Computed values

formula; symmetry; case; experimental value; method; remark; result
Pb4SnTe5; No. 166; (11-20) face, 6.8 Å film; -; DFT-r2SCAN; doubtful; workfunction 4.29 eV
sulvanite-type Cu3TaS4; -; -; optical gap = 2.7 eV (at an unstated temperature, by optical absorption); DFT-PBEsol; -; "calculated largest energy gap near the Fermi level 1.892 eV; calculated E_gap (HOMO-LUMO) 1.892 eV"
LaCo2B2; No. 139; neutral boron monovacancy (V_B), 25-atom cell; -; DFT-PBEsol; -; "mean outward displacement of first-shell atoms from the defect site 0.006 Å; largest displacement of a host atom 0.049 Å"
Na2BaCdSb2; Pmc21; -; -; DFT-PBEsol; -; B_0 30 GPa
SnSi6Ge7; No. 146; neutral tin-on-silicon antisite defect (Sn_Si) (site 1 of 2), 28-atom cell, from the pure elements; -; AM05; doubtful: it includes the strain energy of another functional's geometry; E_f 0.23 eV
Pr2O3; No. 164; -; band gap = 3.9 eV (single crystal, optical absorption edge); WC; -; calculated energy band gap 0.00 eV
Mn2HgS3; Imm2; -; -; PET-OMat-S (machine-learned potential); -; "polycrystalline shear modulus in the Voigt-Reuss-Hill approximation 16.30 GPa; modulus of elasticity (Hill average) 44.48 GPa"
CuAl; No. 166; (11-20) face, 6.9 Å film; -; WC; doubtful; density of states within about 0.2 eV of the Fermi energy 0.342 states/eV per atom
CoTa2O6; No. 136; (001) face, 18.0 Å film; -; DFT-r2SCAN; -; surface energy γ 2.42 J m⁻²
Li4BaN2; No. 141; -; -; DFT-PBEsol; -; effective mass of electrons 0.28 m_0
CoPd2NiGe4; No. 6; gallium-for-germanium substitution (Ga_Ge) (site 1 of 4), 12.5% Ga; -; DFT (LDA); -; "lattice constant a 5.524 Å; unit-cell parameter b 3.342 Å; cell parameter along the c axis 6.057 Å; average of the 8 shortest interatomic distances from the doping site 2.564 Å; change in average atomic volume -0.279 %"
CoNiTi2O6; No. 146; -; -; DFT-PBEsol; not the ground state; maximum local spin moment 2.378 μ_B